Computed values

formula; symmetry; system; functional; calculated direct band gap [eV]; experiment
monoclinic Ge₃Si₃N₈; C2; under uniaxial strain of +0.8% in the [001] direction; HSE03; 4.361; -
hexagonal Ca₂SSe; P6̄m2; -; DFT-PBE; 2.801; -
SiO2; P6222; -; PBE0; 8.280; SiO2 (P42/mnm): optical gap = 8.75 eV (single crystal, 290 K, optical absorption threshold)
monoclinic ZnSnO₂; Pm; in the CdSnO₂ lattice; r2SCAN+rVV10; 1.618; -